Computed values

According to r²SCAN, KOsF₆ [No. 148] (remark: without LO-TO splitting) has a highest zone-center phonon of 679 cm-1.
According to SevenNet-0 (machine-learned potential), CsGeO6I [P312] has an elastic constant C44 of 9.57 GPa, a Poisson's ratio (Hill average) of 0.288, a longitudinal speed of sound in a polycrystal of 3.872 km/s, a transverse speed of sound in a polycrystal of 2.111 km/s and an elastic Debye temperature of 270.1 K.
At the GGA-PBEsol level, CsCl-type FeSi (+1% biaxial strain in the (111) plane) (remark: without LO-TO splitting) shows a highest zone-center phonon of 348 cm-1. In the lab, unstrained FeSi (cubic, P213) shows a highest zone-centre phonon of 466 cm⁻¹ (single crystal, 20 K, infrared reflectivity with Kramers-Kronig analysis).
According to rMS-RPBEl, Ta₂TiMoP₄ [No. 25] has a density of states within about 0.2 eV of the Fermi level of 0.229 states/eV per atom.